At the PET-OMat-S (machine-learned potential) level, the V-Al compound V2Al in Cmcm, no. 63 shows an energy of formation of -0.15 eV/atom.
At the GGA-PBEsol level, NaCaLaH6 in P3 shows a volume of 12.2 Å³/atom.
According to GGA-PBEsol, Al3InP3Sb in Pmm2, no. 25 (biaxial ε∥ = +3%, (001) plane) has an energy relative to the unstrained cell of 12.50 meV/atom and a mean in-plane stress, positive in tension of 2.808 GPa.
According to HSE, CdZn2WAs4 in I-42m (on the lattice of MgZn2WAs4) has a density of states within about 0.2 eV of the Fermi level of 0.064 states/eV per atom.
When Ba2HfS4 (I4/mmm) is measured, a = 4.834, c = 15.842 Å (powder X-ray diffraction). According to HSE, Ba2HfS4 (barium hafnium sulfide) in I4/mmm, no. 139 has a lattice constant a of 4.931 Å, a lattice constant c of 15.72 Å, a density of 5.051 g/cm³ and a mean distance to the nearest neighbour of 2.664 Å.
According to MS0, A15 PtTa3 has a volume of 16.8 Å³/atom.
According to HISS, the Ti-Pd compound TiPd7 in Fm-3m, no. 225 (under biaxial strain of +3% in the (001) plane, other dimensions fixed) has a density of states within about 0.2 eV of the Fermi level of 0.491 states/eV per atom, an energy relative to the unstrained cell of 30.44 meV/atom and a mean in-plane stress, positive in tension of 10.09 GPa.
According to r²SCAN, the Ca-La-Ir-Cu compound CaLaIrCu in Amm2, no. 38 has an energy of formation of -0.45 eV/atom.
According to rVV10, Cu2Br3Cl in Pm, no. 6 has a density of states within about 0.2 eV of the Fermi level of 0.631 states/eV per atom, a spin polarisation near the Fermi level of -5.82 %, a shear modulus (Hill average) of 9.21 GPa, a Young's modulus (Hill average) of 24.16 GPa, a largest spin moment on one atom of 0.368 μB and a Poisson's ratio (Hill average) of 0.312.
At the SevenNet-0 (machine-learned potential) level, AlGa3N3As in Pm, no. 6 (biaxial ε∥ = +1.2%, (001) plane) shows a volume of 14.2 Å³/atom.
According to HSE, RbNaSeO4 in I-4, no. 82 has a volume of 22.2 Å³/atom.
At the GGA-PBEsol level, the Ca-Mg-Ga compound Ca3Mg3Ga2 in P-62m, no. 189 shows a volume of 26.0 Å³/atom.
According to LDA, Y2PdGe in Amm2 has a density of states within about 0.2 eV of the Fermi level of 0.502 states/eV per atom and a mean Fermi velocity of 3.284 10⁵ m/s.
At the SG4 level, Zn2Be2Te3S in Pm, no. 6 shows a volume of 22.4 Å³/atom.
At the r²SCAN level, the Ti-Ru compound TiRu7 in Fm-3m, no. 225 shows a lowest optical phonon at the zone centre (negative if imaginary) of 48.51 cm⁻¹.
According to r²SCAN, CoSn in P63/mmc has a volume of 16.7 Å³/atom.